formula & space group & functional & remark & calculated band gap [eV] & experiment \\
\hline
InGaPSb & Pm, #6 & hybrid DFT (HSE06) & doubtful: the step to a band edge, which was taken from another method's bands, may not hold here & 0.00 & - \\
sodium bismuth disulfide & R-3m, #166 & HSE06@PBE & - & 2.11 & NaBiS2 (alloy, Fm-3m): band gap = 1.4 eV (nanostructure, optical absorption) \\